First-principles data

According to HSE06, ZrRhNiCu (Pmmm, orthorhombic) (remark: without LO-TO splitting) has a highest zone-center phonon of 237 cm⁻¹. According to r2SCAN, powellite (calcium molybdate) (remark: without LO-TO splitting) has a highest zone-center phonon of 895 cm⁻¹. Experimentally, it has a highest zone-centre phonon of 877 cm⁻¹ (Raman spectroscopy).